Computed values

| Crystal | Symmetry | Case | Theory | Result | expt. |
|---|---|---|---|---|---|
| Hf2TiSi3 | No. 164 | - | PET-MAD-S 1.6 (machine-learned potential) | elastic constant C44 104.5 GPa; Poisson's ratio (Hill average) 0.333; longitudinal speed of sound in a polycrystal 4.991 km/s; transverse speed of sound in a polycrystal 2.496 km/s; elastic Debye temperature 318.8 K | - |
| WSiC2 | No. 156 | - | PET-MAD-S 1.6 (machine-learned potential) | elastic constant C44 72.50 GPa; Poisson's ratio (Hill average) 0.308; longitudinal speed of sound in a polycrystal 6.692 km/s; transverse speed of sound in a polycrystal 3.526 km/s; elastic Debye temperature 521.0 K | - |
| RuCuAl2 | No. 123 | - | PET-OMat-S (machine-learned potential) | elastic constant C44 99.35 GPa; Poisson's ratio (Hill average) 0.263; longitudinal speed of sound in a polycrystal 6.309 km/s; transverse speed of sound in a polycrystal 3.576 km/s; elastic Debye temperature 498.2 K | - |
| ZnTe | F-43m | at 0.5 GPa | DFT (PBEsol) | elastic constant C44 32.77 GPa; Poisson's ratio (Hill average) 0.301; longitudinal speed of sound in a polycrystal 3.845 km/s; transverse speed of sound in a polycrystal 2.052 km/s; elastic Debye temperature 225.7 K | ZnTe (F-43m): Debye temperature = 225 K (from low-temperature elastic constants, on a single crystal); ZnTe (F-43m) at ambient pressure: Poisson's ratio = 0.3 (isotropic average of measured elastic constants), longitudinal speed of sound = 3.8 km/s (298 K); ZnTe (cubic, F-43m) at ambient pressure: C44 = 30.8 GPa |
| NbRu2Al | No. 123 | - | SevenNet-0 (machine-learned potential) | elastic constant C44 55.60 GPa; Poisson's ratio (Hill average) 0.394; longitudinal speed of sound in a polycrystal 5.648 km/s; transverse speed of sound in a polycrystal 2.359 km/s; elastic Debye temperature 323.6 K | - |
| scheelite zirconium germanate | - | - | PET-OMAD-S (machine-learned potential) | elastic constant C44 73.64 GPa; Poisson's ratio (Hill average) 0.319; longitudinal speed of sound in a polycrystal 7.452 km/s; transverse speed of sound in a polycrystal 3.840 km/s; elastic Debye temperature 586.7 K | - |
| B2 CoGa | No. 221 | - | r2SCAN meta-GGA | elastic constant C44 125.6 GPa; Poisson's ratio (Hill average) 0.319; longitudinal speed of sound in a polycrystal 5.815 km/s; transverse speed of sound in a polycrystal 3.001 km/s; elastic Debye temperature 443.2 K | - |
| Al3BN2P2 | No. 115 | under uniaxial strain of +2.4% in the [001] direction | DFT (PBEsol) | elastic constant C44 119.8 GPa; energy relative to the unstrained cell 3.227 meV/atom; uniaxial stress, positive in tension 3.493 GPa; Poisson's ratio (Hill average) 0.239; longitudinal speed of sound in a polycrystal 9.616 km/s; transverse speed of sound in a polycrystal 5.628 km/s | - |
| CsCl-type MgAg | - | - | DFT (PBE) | elastic constant C44 48.95 GPa; Poisson's ratio (Hill average) 0.305; longitudinal speed of sound in a polycrystal 4.159 km/s; transverse speed of sound in a polycrystal 2.202 km/s; elastic Debye temperature 277.0 K | C44 = 49.4 GPa (beta', single crystal, 200 K) |
| AlRu | P63/mmc | on the lattice of AlCu | MACE-MPA-0 (machine-learned potential) | elastic constant C44 63.26 GPa; Poisson's ratio (Hill average) 0.341; longitudinal speed of sound in a polycrystal 6.550 km/s; transverse speed of sound in a polycrystal 3.216 km/s; elastic Debye temperature 451.4 K | unstrained AlRu (Pm-3m): Poisson's ratio = 0.28 (polycrystal, experimental column of Table 8) |
| TaWMoC2 | No. 160 | - | PET-OMat-S (machine-learned potential) | elastic constant C44 108.7 GPa; Poisson's ratio (Hill average) 0.313; longitudinal speed of sound in a polycrystal 5.756 km/s; transverse speed of sound in a polycrystal 3.003 km/s; elastic Debye temperature 435.1 K | - |
| Al2NP | No. 156 | - | PET-OMAD-S (machine-learned potential) | elastic constant C44 35.27 GPa; Poisson's ratio (Hill average) 0.321; Vickers hardness (empirical estimate) 6.814 GPa; longitudinal speed of sound in a polycrystal 7.906 km/s; transverse speed of sound in a polycrystal 4.056 km/s; elastic Debye temperature 548.8 K | - |
| AuPd2In | No. 156 | - | PET-OMat-S (machine-learned potential) | elastic constant C44 38.32 GPa; Poisson's ratio (Hill average) 0.399; longitudinal speed of sound in a polycrystal 3.452 km/s; transverse speed of sound in a polycrystal 1.414 km/s; elastic Debye temperature 182.3 K | - |
| TiWN | No. 156 | - | PET-MAD-S 1.6 (machine-learned potential) | elastic constant C44 70.39 GPa; Poisson's ratio (Hill average) 0.347; longitudinal speed of sound in a polycrystal 5.894 km/s; transverse speed of sound in a polycrystal 2.853 km/s; elastic Debye temperature 416.9 K | - |
| W2RhAl5 | No. 123 | - | PET-MAD-S 1.6 (machine-learned potential) | elastic constant C44 87.22 GPa; Poisson's ratio (Hill average) 0.293; longitudinal speed of sound in a polycrystal 5.670 km/s; transverse speed of sound in a polycrystal 3.068 km/s; elastic Debye temperature 414.7 K | - |
| strontium nitride hydride (Sr2NH) | No. 166 | - | PET-OMAD-S (machine-learned potential) | elastic constant C44 52.25 GPa; Poisson's ratio (Hill average) 0.114; longitudinal speed of sound in a polycrystal 5.117 km/s; transverse speed of sound in a polycrystal 3.377 km/s; elastic Debye temperature 411.5 K | - |
| ScAl2GaN4 | No. 166 | - | PET-OMAD-S+D3(BJ) (machine-learned potential) | elastic constant C44 150.3 GPa; Poisson's ratio (Hill average) 0.205; longitudinal speed of sound in a polycrystal 9.552 km/s; transverse speed of sound in a polycrystal 5.816 km/s; elastic Debye temperature 916.6 K | - |
| InAl2NAs2 | I-4m2 | - | PET-OMat-S (machine-learned potential) | elastic constant C44 41.95 GPa; Poisson's ratio (Hill average) 0.306; Vickers hardness (empirical estimate) 5.409 GPa; longitudinal speed of sound in a polycrystal 5.231 km/s; transverse speed of sound in a polycrystal 2.767 km/s; elastic Debye temperature 341.1 K | - |
| ScAuGa | P63mc | - | PET-OMat-S (machine-learned potential) | elastic constant C44 36.92 GPa; Poisson's ratio (Hill average) 0.315; longitudinal speed of sound in a polycrystal 4.001 km/s; transverse speed of sound in a polycrystal 2.079 km/s; elastic Debye temperature 261.1 K | - |
| Li2AgAl | F-43m | - | DFT (PBEsol) | elastic constant C44 53.09 GPa; Poisson's ratio (Hill average) 0.268; longitudinal speed of sound in a polycrystal 4.891 km/s; transverse speed of sound in a polycrystal 2.752 km/s; elastic Debye temperature 369.6 K | - |
| AlB2-type vanadium diboride | No. 191 | - | PET-OMAD-S (machine-learned potential) | elastic constant C44 234.8 GPa; highest zone-centre vibration of the computed cell 947.9 cm⁻¹; Poisson's ratio (Hill average) 0.176; longitudinal speed of sound in a polycrystal 10.65 km/s; transverse speed of sound in a polycrystal 6.683 km/s; elastic Debye temperature 1111 K | Debye temperature = 810 K (calorimetric, low temperature, acoustic modes only convention, low-temperature heat capacity) |
| Os | P63/mmc | - | PET-OMAD-S (machine-learned potential) | elastic constant C44 212.4 GPa; Poisson's ratio (Hill average) 0.243; longitudinal speed of sound in a polycrystal 5.552 km/s; transverse speed of sound in a polycrystal 3.235 km/s; elastic Debye temperature 444.6 K | C44 = 259.2 GPa (single crystal, 300 K), Poisson's ratio = 0.25 (hcp), longitudinal speed of sound = 5750 m/s (polycrystal, 293 K), transverse speed of sound = 3340 m/s (hcp), Debye temperature = 500 K (compiled low-temperature limit) |
| ScY2GaN4 | R-3m | - | PET-OMAD-S+D3(BJ) (machine-learned potential) | elastic constant C44 83.29 GPa; Poisson's ratio (Hill average) 0.302; longitudinal speed of sound in a polycrystal 7.069 km/s; transverse speed of sound in a polycrystal 3.764 km/s; elastic Debye temperature 547.7 K | - |
| VTa2C3 | No. 164 | - | PET-OMat-S (machine-learned potential) | elastic constant C44 216.3 GPa; Poisson's ratio (Hill average) 0.239; longitudinal speed of sound in a polycrystal 6.819 km/s; transverse speed of sound in a polycrystal 3.994 km/s; elastic Debye temperature 601.5 K | - |
| CdZnSSe | No. 156 | - | PET-OMAD-S (machine-learned potential) | elastic constant C44 19.08 GPa; Poisson's ratio (Hill average) 0.339; longitudinal speed of sound in a polycrystal 4.146 km/s; transverse speed of sound in a polycrystal 2.047 km/s; elastic Debye temperature 239.0 K | - |
| ordered Sn0.25Si0.75 | No. 156 | (0001)-plane biaxial strain: -2.4% | DFT (PBEsol) | elastic constant C44 33.63 GPa; energy relative to the unstrained cell 14.71 meV/atom; mean in-plane stress, positive in tension -4.349 GPa; Poisson's ratio (Hill average) 0.303; longitudinal speed of sound in a polycrystal 6.042 km/s; transverse speed of sound in a polycrystal 3.214 km/s | - |
| HfMoSi | P3m1 | - | PET-OMAD-S (machine-learned potential) | elastic constant C44 69.06 GPa; Poisson's ratio (Hill average) 0.380; longitudinal speed of sound in a polycrystal 4.532 km/s; transverse speed of sound in a polycrystal 1.991 km/s; elastic Debye temperature 258.5 K | - |
| fcc Ca | Fm-3m | - | r2SCAN meta-GGA | elastic constant C44 16.73 GPa; Drude plasma energy (mean over directions) 4.612 eV; resistivity times mean free path, ρλ (mean over directions) 12.80 10⁻¹⁶ Ω m²; Poisson's ratio (Hill average) 0.286; longitudinal speed of sound in a polycrystal 4.404 km/s; transverse speed of sound in a polycrystal 2.409 km/s | C44 = 16 GPa, Poisson's ratio = 0.31 (fcc, polycrystal, derived from measured elastic moduli), longitudinal speed of sound = 4180 m/s (α (Cu type, fcc)), transverse speed of sound = 2.49 km/s |
| B2 TiRu | Pm-3m | at 9 GPa | DFT (PBEsol) | elastic constant C44 106.6 GPa; Poisson's ratio (Hill average) 0.294; longitudinal speed of sound in a polycrystal 7.008 km/s; transverse speed of sound in a polycrystal 3.787 km/s; elastic Debye temperature 527.0 K | - |
| L21 ScNi2Ga | - | - | DFT (PBEsol) | elastic constant C44 74.88 GPa; Poisson's ratio (Hill average) 0.337; longitudinal speed of sound in a polycrystal 5.509 km/s; transverse speed of sound in a polycrystal 2.733 km/s; elastic Debye temperature 386.1 K | - |
| PbSnSSe | R3m | - | PET-OMAD-S (machine-learned potential) | elastic constant C44 44.66 GPa; Poisson's ratio (Hill average) 0.298; longitudinal speed of sound in a polycrystal 3.498 km/s; transverse speed of sound in a polycrystal 1.877 km/s; elastic Debye temperature 210.7 K | - |
| cubic cadmium(II) sulfide | No. 216 | - | DFT (PBEsol) | elastic constant C44 26.24 GPa; Poisson's ratio (Hill average) 0.366; longitudinal speed of sound in a polycrystal 4.149 km/s; transverse speed of sound in a polycrystal 1.907 km/s; elastic Debye temperature 219.7 K | CdS (hexagonal, P63mc): Poisson's ratio = 0.38 (polycrystal, 293 K); CdS (hexagonal, point group 6mm, P63mc): transverse speed of sound = 1800 m/s (single crystal, shear mode); CdS (wurtzite, P63mc): longitudinal speed of sound = 4.24 km/s, Debye temperature = 219.32 K (from elastic constants) |